Calculated properties

1. Zn₃SeS₂ in Imm2, #44: HSE computed least direct gap 2.92 eV, computed band gap with spin-orbit coupling 2.87 eV
2. YWN₃ in Pnma, #62: HSE computed least direct gap 3.20 eV
3. Li₄Ti₅O₁₂ in C2/c, #15: HSE computed least direct gap 4.51 eV, density 3.52 g/cm³, energy above competing phases 0 meV/atom; vs lab value: Li4Ti5O12 (alloy, Fd-3m): band gap = 3.14 eV (film, 295 K, spectroscopic ellipsometry); Li4Ti5O12 (spinel, Fd-3m): density = 3.5 g/cm³
4. Hf₂TiO₆ in C2/c, #15: r²SCAN computed least direct gap 3.69 eV